Calculated properties

formula; symmetry; case; functional; cell volume per atom [Å3/atom]; experiment
WMoS3Se; Cm; -; r²SCAN+D3(BJ); 19; -
LaNbS4; C2/c; -; GGA-PBEsol; 23; -
NaH2N; P-421m; -1% biaxial strain in the (001) plane; PET-OMat-S+D3(BJ) (machine-learned potential); 9; unstrained NaH2N (Fddd): volume 11.79 Å³/atom (diffraction)
scheelite SrWO4; I41/a; +1.6% uniaxial strain along [110]; GGA-PBEsol; 14; -
boron antimonide; R-3m; -; MACE-MPA-0 (machine-learned potential); 19; -
Hf2Zr2C; P-3m1; -; rMS-RPBEl; 19; -
Ir3Ru; P4/mmm; -; GGA-PBEsol; 14; -
Cs3NaMoWO8; P3m1; -0.5% biaxial strain in the (0001) plane; vdW-DF3-opt1; 20; -
TiRuCuSn; I-4m2; -; OFR2; 15; -
Hf4Ta2Nb2SiGe3; C2; -; HSE; 18; -
YZr2; R-3m; -; HISS+SOC; 27; -
Ta3Ru; Cmcm; -; r²SCAN+rVV10; 17; -
Cs3NaTe; Pm-3m; -; HSE; 82; -
Mg4STe3; Cm; +2% biaxial strain in the (001) plane; rMS-RPBEl; 32; -
MoTa2NbC4; Pmmm; -; GGA-PBEsol; 11; -
Ag2Zn; I4/mmm; -; optB88-vdW; 17; -
Sr2Pt2Cd; Immm; -; r²SCAN; 25; volume 24.86 Å³/atom (293 K, diffraction)
Ba2Nb2O7; C2/m; -; PET-OMAD-S (machine-learned potential); 20; -
Au7Si; Fm-3m; -; r²SCAN; 17; -
TaWIr10; C2/m; -; r²SCAN-L; 15; -
Hg4Mg3Se2Te5; R3m; -; r²SCAN; 33; -
Zr2Ir3In2; R-3m; -; BEEF-vdW; 20; -
NaCl-type scandium monosulfide; -; +3.6% uniaxial strain along [110]; GGA-PBEsol; 17; unstrained ScS (Fm-3m): volume 17.23 Å³/atom (diffraction)
NbRu3B; Pm-3m; -; r²SCAN; 13; -